Simulation summary

[r2SCAN] cubic lead iron tantalate (Fm-3m) (remark: not the ground state): largest local spin magnetic moment μ_spin = 4.146 Bohr magnetons; vs experiment: Pb2FeTaO6 (alloy, R3m): ordered moment 3.08 μB (for Fe, 10 K, neutron powder diffraction)